How well do first-principles methods describe Cs8ZrMo6O24 (C2/m)?

Volume
- calculated, r2SCAN meta-GGA: 20.55 Å³/atom
- expt.: 20.17 Å³/atom (diffraction)